Simulation summary

| crystal | symmetry | case | method | atomic volume [Å³/atom] | experiment |
|---|---|---|---|---|---|
| zirconium(IV) sulfide (ZrS2) | I41/amd | - | r2SCAN meta-GGA | 24.1 | - |
| STO (SrTiO3) | R3m | (11-20) plane strained biaxially by +2.25% | GGA-PBE | 12.8 | unstrained SrTiO3 (Pm-3m): volume = 11.91 Å³/atom (diffraction) |
| SrBaHfSnO6 | P4/mmm | - | MACE-MPA-0 (machine-learned potential) | 14.4 | - |
| alpha-sodium trioxovanadate(V) | - | (001) plane strained biaxially by +1% | GGA-PBE | 15.1 | unstrained NaVO3 (Cc): volume = 13.74 Å³/atom (diffraction) |